DFT results

With WC, we obtain for M'-type lutetium tantalate (at 5 GPa) a theoretical minimum vertical band gap of 4.295 eV.
With LAK, we obtain for orthorhombic lanthanum titanium aluminum oxide La3TiAl2O9 in Cmmm, no. 65 a net spin moment of 0.1 μ_B/atom.
With PBEsol, we obtain for tetragonal barium lead hafnium oxide BaPbHf2O6 in P4/mmm, no. 123 (remark: doubtful) a harmonic average of the effective mass of holes over crystal directions of 1.512 m0.
With PBE, we obtain for monoclinic indium gallium aluminum nitride In4Ga3AlN8 in Pm, no. 6 (-2% biaxial strain in the (001) plane) a harmonic average of the effective mass of holes over crystal directions of 0.228 m0, a strain-induced change in total energy of 8.647 meV per atom and a half-trace of the in-plane stress tensor (compression negative) of -5.055 GPa.
With PBE+D3(BJ)+SOC, we obtain for tetragonal rubidium gallium copper nitride RbGaCuN2 in P-4m2, no. 115 (+1% uniaxial strain along [001]) a DOS within ~0.2 eV of EF of 0.787 states/eV per atom.
With PET-MAD-S 1.6 (machine-learned potential), we obtain for ScGaAl2N4 in P3m1 a mean atomic volume of 12 Å³ per atom.
Calculations on rhombohedral Ti4MoCN4 in R3m, no. 160 with AM05 (remark: doubtful: it includes the strain energy of another functional's geometry) yield a ΔHf of -1.4 eV per atom.
Calculations on Cd3S2Se in P3m1 with PBE yield an electron band mass of 0.10 m0.
With rev-vdW-DF2, we obtain for orthorhombic niobium tungsten sulfide NbW3S8 in Pmm2, no. 25 a DOS within ~0.4 eV of EF of 0.234 states/eV per atom.
Experiment gives Be (P63/mmc) a volume of 8.11 Å³/atom (diffraction). Calculations on Be in P63/mmc with r2SCAN yield a mean atomic volume of 8 Å³ per atom.
Calculations on trigonal manganese niobium arsenide MnNbAs2 in P-3m1, no. 164 (-1% biaxial strain in the (0001) plane) with PBEsol yield a lattice parameter along the a axis of 3.379 Å, a unit cell dimension c of 6.334 Å, a ρ_calc of 7.894 g/cm3, an average nearest-neighbor distance of 2.467 Å, a minimum distance from Mn to its nearest neighbors of 2.418 Å and a distance from Mn to its farthest first-shell neighbor of 2.418 Å.
Calculations on orthorhombic lead cadmium telluride Pb3CdTe4 in Imma, no. 74 (-2.4% biaxial strain in the (100) plane) with r2SCAN yield a distance from Pb to its farthest first-shell neighbor of 3.275 Å and an out-of-plane strain ε⊥ for the (100) orientation of 0.465 %.
Calculations on tetragonal intermetallic TiNiCuLi in P4mm, no. 99 with PBE yield a ρ_calc of 5.401 g/cm3, an average nearest-neighbor distance of 2.545 Å, a lattice parameter along the a axis of 3.010 Å, a unit cell dimension c of 6.009 Å and an average of the 14 shortest interatomic distances from the Li site of 2.797 Å.
Calculations on rhombohedral indium gallium oxide InGaO3 in R3c, no. 161 (+3% biaxial strain in the (11-20) plane) with PW91 (remark: doubtful) yield a harmonic average of the effective mass of holes over crystal directions of 1.507 m0.
Calculations on monoclinic Pd2GeBi in Cm, no. 8 (-0.5% uniaxial strain along [100]) with PBE yield a mean atomic volume of 19 Å³ per atom.
With PBEsol, we obtain for trigonal intermetallic NiZnIn2 in P-3m1, no. 164 a ρ_calc of 7.828 g/cm3, an average nearest-neighbor distance of 2.521 Å, a lattice parameter along the a axis of 4.246 Å, a unit cell dimension c of 4.805 Å and an average of the 6 shortest interatomic distances from the In site of 2.737 Å.
Calculations on a free-standing 2D crystal of lead(II) oxide (PbO) with MACE-MPA-0 (machine-learned potential) yield a lowest ω_opt(Γ) (< 0 if imaginary) of 73.61 1/cm.
Calculations on orthorhombic SiGe in Pmma, no. 51 (-0.8% uniaxial strain along [001]) with PBEsol yield a lowest ω_opt(Γ) (< 0 if imaginary) of 92.11 1/cm.
With PBE, we obtain for Hg2AsBr in P3m1 a ΔHf of -0.2 eV per atom.
In the lab, unstrained InSe (P-6m2) shows a band gap of 1.31 eV (4 K, near-band-edge photoluminescence peak). With r2SCAN, we obtain for ε-indium monoselenide (-2.4% biaxial strain in the (0001) plane, other dimensions held) a theoretical minimum vertical band gap of 1.060 eV.
Calculations on L12 PdCo3 with PBE yield a bulk modulus of 189 GPa.
With WC, we obtain for hexagonal ZrSeTe in P-6m2, no. 187 (remark: doubtful) a DOS within ~0.2 eV of EF of 0.426 states/eV per atom.
Calculations on orthorhombic WNbSiGe in Pmm2, no. 25 with PET-OMAD-S (machine-learned potential) yield a bulk modulus of 175 GPa.
With MACE-MPA-0 (machine-learned potential), we obtain for SnSiSe4 in P-3m1 a lowest ω_opt(Γ) (< 0 if imaginary) of -38.65 1/cm.